Simulation summary

We ran MGGAC on Hg2ZnS3 [P-3m1] and found that its density of states within about 0.2 eV of the Fermi level is 0.251 states/eV per atom. We ran PET-OMAD-S (machine-learned potential) on Nb3WCN2 [Imm2] and found that its volume is 12 Å³/atom. We ran DFT-LDA on BaCdZn2 [R3m] and found that its density of states within about 0.2 eV of the Fermi level is 0.743 states/eV per atom and its mean Fermi velocity is 4.249 10⁵ m/s. When CdPbMg2O4 [Pmm2] is calculated with r²SCAN, the onset of strong absorption (10 per μm) is 2.704 eV, the reflectance at 589 nm is 15.75 %, the refractive index at 589 nm is 2.316, the extinction coefficient at 589 nm is 0.010, the refractive index at 193 nm is 1.812 and the extinction coefficient at 193 nm is 1.062. When SnSiNi6Ge4 [P6/mmm] is calculated with MACE-MPA-0 (machine-learned potential), the energy of formation is -0.2 eV/atom. We ran DFT-LDA on Bi3PTe6 [R3m] (remark: doubtful: it includes the strain energy of another functional's geometry) and found that its energy of formation is -0.1 eV/atom. When ordered Fr2KI0.5Cl2.5 [P-3m1] (under an applied pressure of 2 GPa) is calculated with SCAN+rVV10, the hole mass (harmonic mean over directions) is 1.587 m_e. When MgPbSnS3 [P3m1] is calculated with BEEF-vdW, the energy of formation is -0.8 eV/atom. When IrCuO4 [Cmmm] is calculated with GGA-PBEsol (remark: doubtful), the lowest optical phonon at the zone centre (negative if imaginary) is 63.64 cm⁻¹. We ran HSE on Hf2OsIn [P4/mmm] and found that its volume is 20 Å³/atom. When hübnerite (MnWO4) is calculated with r²SCAN, the hole mass (harmonic mean over directions) is 1.032 m_e and the largest spin moment on one atom is 4.470 μB. As measured, it has an ordered moment of 4.5 μB (wolframite, monoclinic P2/c, for Mn, 9 K, neutron diffraction). When Sn4NO [I41md] is calculated with GGA-PBEsol, the density of states within about 0.4 eV of the Fermi level is 0.366 states/eV per atom. When C4O2Se4 [P21/c] (under an applied pressure of 6 GPa) is calculated with r²SCAN+D3(BJ), the calculated band gap is 2.1 eV. We ran EAM (force field) on TaCoNi [Cmcm] (remark: doubtful: it relaxed to a cell whose proportions differ from the given one's by over 8%) and found that its volume is 13 Å³/atom. We ran r²SCAN on Sr2Al2O5 [P4/mmm] and found that its mean electron mass is 0.49 m_e. When C4H21NO6 [P21/m] (at 1 GPa) is calculated with rVV10 (remark: doubtful: two programs disagree under rVV10), the hole mass (harmonic mean over directions) is 4.142 m_e.